First-principles data

Sc3Hf2Ge3 [P63/mcm] by r²SCAN -> shear elastic modulus 72 GPa, Young's modulus 177 GPa
Mo4GaB4 [P-4m2], (001) facet by the study of adsorption in HSE06 (starting from r2SCAN's structures) -> HSE06 adsorption energy of O 0.19 eV
CuMoS3 [Pmc2_1], (010) facet by r²SCAN -> IP 5.75 eV
CsNa2P11 [R32] by r²SCAN -> calculated band gap 2.10 eV
KLi3Nb4O8 [P-3m1] by r²SCAN -> shear elastic modulus 106 GPa, Young's modulus 261 GPa
ScIrO4 [P21/c] by r2SCAN+rVV10 -> atomic volume 11.1 A^3/atom
RbZr5Ta2N8 [R-3m] by r²SCAN -> mass density 8.43 g/cm^3, E_compound − E_competing phases 98 meV/atom, atomization energy per atom 6.78 eV per atom, D(EF) 0.32 per eV per atom
LiSr7Bi3Te3 [R3] by r2SCAN+rVV10 -> shear elastic modulus 19 GPa, Young's modulus 48 GPa
La5NiBi2 [Pnma] by r²SCAN (remark: the magnetic order is undecided) -> net spin moment 0.10 μB per atom
Sc6SiS5 [C2/m] by r²SCAN -> shear elastic modulus 62 GPa, Young's modulus 154 GPa
1T-PtS2 by r2SCAN+rVV10 -> atomic volume 18.7 A^3/atom [expt.: volume = 18.26 Å³/atom (diffraction)]
Fe12Sb2O21 [P2/c], (100) facet by r2SCAN+U -> IP 5.60 eV
BaIr3O6 [C2/m] by r²SCAN -> mass density 8.81 g/cm^3, E_compound − E_competing phases 111 meV/atom, atomization energy per atom 5.27 eV per atom, D(EF) 0.34 per eV per atom
Ca3Cd2As2Se2 [R-3m] by r2SCAN+rVV10 -> net spin moment 0.00 μB per atom
Rh2TlAs2 [I4/mmm] by GGA-PBEsol -> mass density 9.12 g/cm^3, E_compound − E_competing phases 67 meV/atom, D(EF) 0.29 per eV per atom
RbLi2Bi2SbTe3Se3 [C2/m] by HSE -> calculated band gap 1.47 eV